| formula | space group | system | theory | result | lab value |
|---|---|---|---|---|---|
| Cd2Zn2Te3Se | C2 | - | r2SCAN+rVV10, averaged at 300 K | mean hole mass 0.52 mₑ | - |
| Y₈Rh₅C₁₂(010) surface | C2/m, #12 | - | r2SCAN | work function 4.05 eV | - |
| ZrPd2 | I4/mmm | - | r2SCAN, harmonic | lowest optical phonon at Γ (negative if imaginary) by r2SCAN 127 cm⁻¹; highest phonon at Γ without the LO shift by r2SCAN 179 cm⁻¹; lowest phonon among the waves that double the cell (negative if imaginary) by r2SCAN 20 cm⁻¹; most imaginary phonon (negative, or 0 if there is none) by r2SCAN 0 cm⁻¹; top of the phonon spectrum by r2SCAN 226 cm⁻¹; mean phonon frequency by r2SCAN 128 cm⁻¹ | - |
| Sc₃S₄(100) surface | I4/mmm, #139 | - | r2SCAN | work function 3.71 eV | - |
| Sc₃₂IrSb₃₁ | Im3̄m, #229 | - | r2SCAN | volume 23.5 Å³/atom | - |
| ordered Mg₀.₈Cd₀.₂Te | P3m1, #156 | - | HSE06 | calculated least direct gap 2.44 eV; calculated band gap with spin-orbit coupling 2.15 eV | - |
| Ca4TeS3 | Pm-3m | - | r2SCAN | formation energy -2.23 eV/atom | - |
| Hf₂TcGa₂(211) surface | P4/mbm, #127 | - | r2SCAN | work function 4.38 eV | - |
| KGeP | P6₃mc, #186 | - | HSE06 | calculated least direct gap 1.64 eV; calculated band gap with spin-orbit coupling 1.36 eV | - |
| Pd₃Bi₂Te₂ | C2/m, #12 | - | r2SCAN | density 9.77 g/cm³; energy above competing phases 35 meV/atom; cohesive energy 3.37 eV/atom; states at Fermi level 0.27 per eV per atom | - |
| Mg₃NiRh₂(110) surface | Cmmm, #65 | - | r2SCAN | surface energy 1.72 J/m2 | - |
| Pb6O(BO3)3Br | Pbcm | (100) surface | learned potential, on a structure that it relaxed and DFT didn't | adsorption energy of O by a learned potential, on a structure that it relaxed and DFT didn't 3.20 eV; adsorption energy of CO by a learned potential, on a structure that it relaxed and DFT didn't -0.26 eV; adsorption energy of O less that of CO by a learned potential, on a structure that it relaxed and DFT didn't 3.46 eV | - |
| Ru₄ZnP₂ | I4/mmm, #139 | - | r2SCAN | volume 12.8 Å³/atom | - |
| Ti₃Mn₂Au | P4/mmm, #123 | - | r2SCAN | elongation of the equilibrium shape 1; flatness of the equilibrium shape 1; mean surface energy of the equilibrium shape 1.721 J/m²; formation energy of a 5 nm particle -0.037 eV per atom; sphericity of the equilibrium shape 0.96 | - |
| CrSn₁₅O₃₂(211) surface | Fmmm, #69 | - | r2SCAN | surface energy 1.68 J/m2 | - |
| Mn₃Al₉Sn | P6₃/mmc, #194 | - | r2SCAN | density 4.31 g/cm³; energy above competing phases 137 meV/atom; cohesive energy 3.55 eV/atom; states at Fermi level 0.47 per eV per atom | - |
| Zr2Ni2GaSb | I-42d | - | r2SCAN | calculated least direct gap 0.72 eV | - |
| LiCu₂TaSe₄(102) surface | P4̄2m, #111 | - | r2SCAN | surface energy 0.39 J/m2 | - |
| SrCa₃Hf₄O₁₂ | Pm, #6 | neutral O monovacancy, O-rich | r2SCAN | formation energy 7.13 eV | - |
| LaIr7 | Fm-3m | (110) surface | r2SCAN | adsorption energy of H2O by r2SCAN -1.02 eV; adsorption energy of NH3 by r2SCAN -1.03 eV; adsorption energy of H2O less that of NH3 by r2SCAN 0.012 eV | - |
| Cr2Rh2N | R-3m | (0001) surface | r2SCAN | adsorption energy of whole H2 in r2SCAN -0.26 eV | - |
| CuZr₄Te₈ | F4̄3m, #216 | - | r2SCAN | bulk modulus 45 GPa | - |
| ZnInAlTe₄ | I4̄, #82 | - | an optimally tuned hybrid (PBE-based) | tuned share of exact exchange at short range 32.1 %; spread of the Wannier function that it's tuned on 3.31 Å² | - |
| LiTaO₂ | P6₃/mmc, #194 | - | r2SCAN | formation energy -2.59 eV/atom | - |
| Sr2Mg(BO3)2 | C2/m | - | r2SCAN | density 4.24 g/cm³; energy above competing phases -26 meV/atom; cohesive energy 6.19 eV/atom | - |
| Gd2Mo4O15 | P-1 | - | r2SCAN+U | volume 15.2 Å³/atom | volume = 15.09 Å³/atom (296 K, diffraction) |
| NaIr₂O₆ | P3̄1m, #162 | - | r2SCAN | volume 13.0 Å³/atom | - |
| Hf₃₆RhSn₁₈P₁₇ | P3̄m1, #164 | - | r2SCAN | shear modulus 32 GPa; Young's modulus 88 GPa | - |
| Ag₂GeO₃(011) surface | P2₁2₁2₁, #19 | - | r2SCAN | surface energy 0.66 J/m2 | - |
| Sr2Fe2OSe2F2 | I4/mmm | - | r2SCAN+U | volume 17.5 Å³/atom | - |
| half-Heusler LiMgBi | F4̄3m, #216 | - | r2SCAN+rVV10 | formation energy -0.53 eV/atom | - |
| luzonite-type In₀.₂₅Ga₀.₇₅As | - | - | HSE06+D3 | calculated least direct gap 1.16 eV; calculated band gap with spin-orbit coupling 1.04 eV; density 5.55 g/cm³; energy above competing phases 19 meV/atom | In0.25Ga0.75As (alloy, F-43m): band gap = 1.18 eV (film, strained on GaAs, optical measurement) |